compound, space group, case, measured, method, volume per atom [Å3/atom]
layered perovskite MoSr2O4, -, at a pressure of 4 GPa, -, PET-OMAD-S (machine-learned potential), 13.4
HfZr3O8, R-3m, at 2.5 GPa, -, MACE-MPA-0+D3(BJ) (machine-learned potential), 11.0
Ni3CoGe2Si2, Pm, +1% (001) biaxial strain, -, SevenNet-l3i5 (machine-learned potential), 12.8
zinc-blende cadmium(II) selenide, -, at a pressure of 8 GPa, CdSe (P63mc) at ambient pressure: volume = 28.05 Å³/atom (diffraction), PET-OMAD-S (machine-learned potential), 25.0
ScAuSi, P-6m2, -, volume = 17.42 Å³/atom (diffraction), DFT (PBEsol), 17.3
Mo3WSe8, P-6m2, -, -, rev-vdW-DF2, 20.5
PbGe3S2Se2, Imm2, -, -, DFT (PBE), 24.0
LiCl, I4/mmm, -, LiCl (Fm-3m): volume = 17.00 Å³/atom (diffraction), r2SCAN+D3(BJ), 19.3